Within r2SCAN, TiSi3C4 [P3m1] is found to have a volume of 11.0 Å³/atom.

Within PBE, the orthorhombic Ga2S3(110) surface [Imm2] (13.7 Å film) is found to have a calculated smallest direct gap of 2.483 eV. Experimentally, bulk Ga2S3 (Cc) has a band gap of 3.2 eV.

Within HSEsol, trigonal Ti2Sn2S7Se [P3m1] is found to have a calculated widest gap near the Fermi level of 0.376 eV and a calculated gap between filled and empty levels of 0.376 eV.

orthorhombic YScGaN3 [Imm2] was studied in LDA, where its calculated band gap equals 0.81 eV.

orthorhombic MgY2GeSb [Pmc21] was studied in PBEsol, where its volume equals 23.5 Å³/atom.

Within PBE, Er substituting for Al in layered hexagonal AlN [P63/mmc] (1 in 16) is found to have a net spin moment of the cell of 3 μB and a largest spin moment on one atom of 2.849 μB.

W_Ti in tetragonal TiMoAl6 [P4/mmm] (under -1.2% of biaxial strain in the (001) plane, 1 in 4) was studied in PBEsol, where its substitution energy equals 1.05 eV.

S_Te in rhombohedral MoSeTe [R3m] (1 in 16) was studied in HSE06@PBE (remark: doubtful: the k-points may have missed a band edge, or a crossing of bands), where its calculated widest gap near the Fermi level equals 1.396 eV and its calculated gap between filled and empty levels equals 1.396 eV.

the marcasite-type RuP2(100) surface [Pnnm] (5.1 Å film) was studied in CHGNet 0.3.0 (machine-learned potential), where its surface energy equals 1.20 J/m2.

Within r2SCAN, the tetragonal TaSTe(001) surface [I-4m2] (15.7 Å film) is found to have a work function of 4.79 eV.

Neutral V_Zn in trigonal Mg2ZnO3 [P-3m1] (24-atom cell, from the pure elements) was studied in PET-OMat-S (machine-learned potential), where its defect formation energy equals 5.03 eV.

Within LDA, monoclinic YLaSi2O7 [C2] is found to have a lattice constant a of 7.028 Å, a lattice constant b of 9.041 Å, a lattice constant c of 4.695 Å, a density of 4.486 g/cm³, a mean distance to the nearest neighbour of 1.747 Å and a mean distance from La to its 6 nearest neighbours of 2.400 Å.

Within PBEsol, Cd_Cu (site 1 of 2) in tetragonal Cu3PTe4 [I-42m] (1 in 12) is found to have a substitution energy of -0.16 eV.

Within PBE+D3(BJ), As2SeS2 [Cm] is found to have a mean distance from Se to its 3 nearest neighbours of 2.634 Å and a mean distance from S to its 3 nearest neighbours of 2.504 Å.

trigonal Mg3ICl5 [P31m] was studied in PBEsol+D3, where its calculated smallest direct gap equals 4.547 eV.

Within RPBE, MgCuAs [P4/nmm] is found to have a density of states within about 0.2 eV of the Fermi level of 0.060 states/eV per atom.

Within HSE06, the (11-20) surface of Hg4ZnTe5 [R3m] (6.8 Å film) is found to have a calculated band gap of 1.52 eV.

Neutral V_Rh in tetragonal Li4RhH4 [I4/m] (36-atom cell) was studied in r2SCAN, where its density of states within about 0.4 eV of the Fermi level equals 0.111 states/eV per atom.

the TiP-type ZrAs(11-20) surface (7.6 Å film) was studied in LDA (remark: doubtful: it includes the strain energy of another functional's geometry), where its surface energy equals 1.71 J/m2.

Within PBEsol, Si_W in orthorhombic HfWO4 [Cmmm] (1 in 4) is found to have a lattice constant a of 6.565 Å, a lattice constant b of 6.475 Å, a lattice constant c of 3.185 Å, a mean distance from the doped site to its 6 nearest neighbours of 1.822 Å and a change in volume per atom of -4.617 %.

monoclinic K2MgMnF6 [C2/m] was studied in HSE03, where its calculated band gap equals 5.06 eV.

Within LDA, orthorhombic TiSi [Cmmm] (remark: doubtful: it includes the strain energy of another functional's geometry) is found to have an energy of formation of -0.64 eV/atom. When TiSi (Pnma) is measured, the formation enthalpy is -143 kJ/mol (mass spectrometry).

Within PBEsol, the orthorhombic Ta3N5(001) surface (15.4 Å film) is found to have a surface energy of 1.91 J/m2.

Within r2SCAN, the monoclinic CoNiAl2(100) surface [P21] (4.6 Å film) is found to have a mean distance to the nearest neighbour of 2.346 Å, a distance between the film's outermost nuclei of 2.970 Å and a shortest distance between two atoms of 2.311 Å.